First-principles data

magnesium oxide, ε_biax = +1% in the (001) plane; DFT-PBE; wavenumber of the lowest-lying optical phonon at the Brillouin zone centre (negative if imaginary) 335.1 cm-1; one-third of the trace of the high-frequency dielectric tensor 3.257; orientationally averaged refractive index in the long-wavelength limit 1.805; extraordinary minus ordinary refractive index -0.011 [experiment: unstrained MgO (Fm-3m): electronic permittivity 2.944 (single crystal, 300 K), refractive index 1.74 (at 589 nm)]
YNi₂P₂ [I4/mmm, #139]; SevenNet-l3i5 (machine-learned potential); formation enthalpy -1.04 eV per atom
HfGe₂Si₃N₈ [Pm, #6], ε_biax = -0.8% in the (100) plane; DFT-PBEsol; volume per atom 11.8 A^3/atom
cubic potassium hexabromotellurate [Fm3̄m, #225]; DFT-PBE; reciprocal of the direction-averaged inverse hole effective mass 1.724 mₑ
cubic tin monophosphide; PET-OMat-S (machine-learned potential); volume per atom 21.9 A^3/atom
Al₆N₅P [P3m1, #156]; DFT-r2SCAN; ρ 3.108 g/cm3; avg. NN distance r_NN 1.926 angstrom; a 3.207 angstrom; unit cell dimension c 15.77 angstrom; avg. 1NN shell distance (Al site) 1.923 angstrom
Au₃Se₂ [Cmm2, #35], same cell size and shape as Cu₃Se₂; DFT-PBEsol; N(E) within ~0.2 eV of E_F 0.459 states/eV per atom
Mo₄SSeTe₆, free-standing 2D crystal, +3% in-plane biaxial strain; DFT-PBEsol (remark: doubtful); work function Φ 4.86 eV
NbTa₂ReSe₈ [P3m1, #156]; DFT (LDA) (remark: doubtful: it includes the strain energy of another functional's geometry); formation enthalpy -0.67 eV per atom
TaNb₂VO₁₀ [Amm2, #38]; optB88-vdW (remark: doubtful: it includes the strain energy of another functional's geometry); formation enthalpy -2.68 eV per atom
In₂GaP₂As [P3m1, #156]; PBE+D3(BJ) (remark: doubtful: it includes the strain energy of another functional's geometry); formation enthalpy -0.24 eV per atom
In₂PF [P4/nmm, #129]; SevenNet-l3i5 (machine-learned potential); wavenumber of the lowest-lying optical phonon at the Brillouin zone centre (negative if imaginary) 11.06 cm-1
SnHgSe2 [P-6m2]; r²SCAN+rVV10; ρ 5.700 g/cm3; avg. NN distance r_NN 2.668 angstrom; a 4.223 angstrom; Hg-site bond length averaged over the 3 nearest neighbours 2.540 angstrom
NbSiC2 [P3m1]; DFT-PBEsol; N(E) within ~0.2 eV of E_F 0.586 states/eV per atom; mean Fermi velocity ⟨v_F⟩ 3.060 10⁵ m/s
ScAlSi [P-6m2]; DFT-r2SCAN; formation enthalpy -0.50 eV per atom
nickel trialuminide [R3̄m, #166], +1.5% strain applied along the [0001] axis; DFT-r2SCAN; volume per atom 14.1 A^3/atom
ScInGaN₃ [I4mm, #107]; DFT-PBE; volume per atom 11.6 A^3/atom
PbSc2SnO6 [R32]; DFT-r2SCAN (remark: doubtful: it includes the strain energy of another functional's geometry); formation enthalpy -2.54 eV per atom
ordered Cd₀.₈₇₅Mg₀.₁₂₅Se [P3m1, #156]; LAK (remark: doubtful: it includes the strain energy of another functional's geometry); formation enthalpy -0.89 eV per atom
Sn₄Ge₄Se₇Te [Pm, #6]; rVV10; minimum distance from Te to its nearest neighbors 2.822 angstrom; longest Te bond length in the first coordination shell 3.475 angstrom
Ruddlesden-Popper strontium orthostannate [I4/mmm, #139], +2.4% biaxial strain parallel to (100), zero out-of-plane strain; DFT-PBE; reciprocal of the direction-averaged inverse hole effective mass 1.453 mₑ; strain-induced change in total energy 13.86 meV per atom; direction-averaged in-plane stress σ_ip (positive for tension) 5.554 GPa
ordered HgS₀.₆Se₀.₄ [R3m, #160]; PW91; volume per atom 28.5 A^3/atom
Ir₃Ge₇ [Im3̄m, #229], +0.5% strain applied along the [001] axis; PET-MAD-S 1.6 (machine-learned potential); volume per atom 16.6 A^3/atom
Ta₅Ge₃ [I4/mcm, #140], ε_biax = +3.6% in the (001) plane; DFT-PBEsol; a 6.839 angstrom; unit cell dimension c 11.63 angstrom; ρ 13.71 g/cm3; avg. NN distance r_NN 2.668 angstrom; minimum distance from Ge to its nearest neighbors 2.647 angstrom; longest Ge bond length in the first coordination shell 2.907 angstrom [experiment: unstrained Ta5Ge3 (α, I4/mcm): a = 6.599, c = 12.01 Å]
ScYN2 [P4/mmm]; WC; elastic stiffness constant C44 143.0 GPa
TiRh3 [Pm-3m]; DFT-PBEsol; volume per atom 13.7 A^3/atom [experiment: volume 13.96 Å³/atom (diffraction)]
Ba₂TiSnO₆ [P4/mmm, #123]; DFT (LDA); reciprocal of the direction-averaged inverse hole effective mass 1.270 mₑ
Hf₂Sn₂S₇Te [Cm, #8]; PET-OMAD-S (machine-learned potential); G_VRH 22.08 GPa; aggregate Young's modulus Y (VRH) 55.57 GPa; VRH Poisson's ratio 0.259; isotropic aggregate V_P 3.507 km s⁻¹; transverse acoustic velocity v_T in polycrystalline form 2.001 km s⁻¹; Debye temperature derived from elastic moduli 230.3 K
LaIr₃ [R3̄m, #166]; DFT (LDA); volume per atom 17.9 A^3/atom
calcite-type GaBO3 [R-3c], -1.5% uniaxial strain along [1-100]; GLLB-SC; effective mass of electrons 0.53 mₑ
LuVMn₆O₁₂ [C2/m, #12]; PBE+U; formation enthalpy -2.24 eV per atom
KCdWNbO₆ [F4̄3m, #216]; TPSS; volume per atom 12.8 A^3/atom